Computed values

When pyrite-type MgO2 (start: r²SCAN) is calculated with G₀W₀@r²SCAN, the minimum over k of E_c(k) − E_v(k) in r2SCAN-based G0W0 is 8.28 eV and the lowest direct bandgap relative to the fundamental bandgap (one-shot GW from r2SCAN) is 0.13 eV. In the lab, MgO2 (Pa-3) shows an optical gap of 4.41 eV (nanostructure, UV-Vis absorption).

We ran G₀W₀@r²SCAN on monoclinic LiMgAlSi3As6 (P21, no. 4) (start: r²SCAN) and found that its minimum over k of E_c(k) − E_v(k) in r2SCAN-based G0W0 is 1.99 eV and its lowest direct bandgap relative to the fundamental bandgap (one-shot GW from r2SCAN) is 0.00 eV.